At the r2SCAN+rVV10 level, CuAlCl4 (space group I-4) shows a formation energy of -1.44 eV/atom.
At the r²SCAN level, potassium hexafluorozirconate (space group C2/c) shows a formation energy of -3.70 eV/atom.
At the DFT code (PBEsol) level, the Si(001) surface with 2 P, 1 Si and 1 H atoms added (configuration 140095) shows an energy from the start of 0.20 eV.
At the r²SCAN level, a (001)-oriented surface of BaRh$_2$B$_2$ (space group I4/mmm) shows a work function of 2.09 eV.
At the r²SCAN level, SrMo$_2$N$_3$ (space group P$\bar{6}$m2) shows a formation energy of -0.65 eV/atom.
According to our DFT code (r2SCAN), 1200 °C-grown cubic GaN (anion share 1) Mg-doped to 10^17.9 cm⁻³ has a Fermi level at 300 K of 0.140 eV.
At the r²SCAN level, Tl$_2$MgCl$_4$ (space group I4/mmm) shows an electronic permittivity by r2SCAN of 3.51.
At the r²SCAN level, ZrIr2 (space group I41/amd) shows a magnetic moment of 0.00 μB/atom.
According to r²SCAN, Hf$_2$ZrBe$_4$H (space group Imm2) has a formation energy of -0.24 eV/atom.
According to r²SCAN, calcium hexafluorosilicate (space group R$\bar{3}$) has a density of 2.80 g/cm³, an energy above competing phases of -65 meV/atom and a cohesive energy of 5.27 eV/atom. In the lab, CaSiF6 (tetragonal) shows a density of 2.662 g/cm³.
According to r²SCAN, FeSb2 (space group Pnnm) has a density of 7.87 g/cm³, an energy above competing phases of 74 meV/atom, a cohesive energy of 3.18 eV/atom and a states at Fermi level of 0.17 per eV per atom. As measured, it has a density of 8.154 g/cm³ (loellingite, 298 K).
At the PBEsol ΔSCF, scaled to measurement level, SrLaBrF$_4$ (space group R3m) shows an energy of Ce³⁺'s lowest 4f-5d absorption of 4.66 eV and an energy of Ce³⁺'s 5d-4f emission of 4.22 eV.
According to r²SCAN, a (10$\bar{1}$1)-oriented surface of AcInGe (space group P3m1) has a surface energy of 0.67 J/m2.
According to VASP (PBEsol with hybrid band edges), gallium-doped silicon with a dopant concentration of 10^19.95 cm⁻³, grown at 850 °C under a hydrogen partial pressure of 10^−1.5 bar and subsequently annealed at 650 °C has a log10 of the holes per cm³ of 19.95, an acceptor level of 0.0431 eV, a log10 of the compensating charge per cm³ of 16.69, a log10 of the solubility per cm³ of 19.35 and a supersaturation of 0.276 eV.
At the r²SCAN level, a (0001)-oriented surface of Pb$_2$Bi$_2$Te$_5$ (space group P$\bar{3}$m1) (alternative termination) shows a surface energy of 0.12 J/m2.
At the r²SCAN level, Mg3Rh8Tl4Sn3 (space group I4/mmm) shows a volume of 17.6 Å³/atom.
According to PBE, a (10$\bar{1}$1)-oriented surface of BaAlSi (space group P6$_3$/mmc) has a surface energy of 0.76 J/m2.
According to r2SCAN+rVV10, Tl$_2$AlSe$_2$Br (space group Cccm) has a volume of 28.8 Å³/atom.
According to r²SCAN, ZrRhSi (space group Pnma) has a volume of 16.0 Å³/atom.
At the r2SCAN+rVV10 level, K$_2$ZnO$_2$ (space group Ibam) shows a formation energy of -1.52 eV/atom.
At the PBE level, CsTi$_2$S$_4$ (space group R$\bar{3}$m) shows a formation energy of -1.44 eV/atom.
At the r2SCAN+rVV10 level, NaBiO$_2$ (space group C2/c) shows a computed band gap of 1.40 eV.
At the r2SCAN+rVV10 level, LiTaWO$_6$ (space group R3) shows a volume of 11.4 Å³/atom.
According to r²SCAN, magnesium sulfide (space group P6$_3$/mmc) has a volume of 21.1 Å³/atom. In the lab, MgS (Fm-3m) shows a volume of 17.61 Å³/atom (diffraction).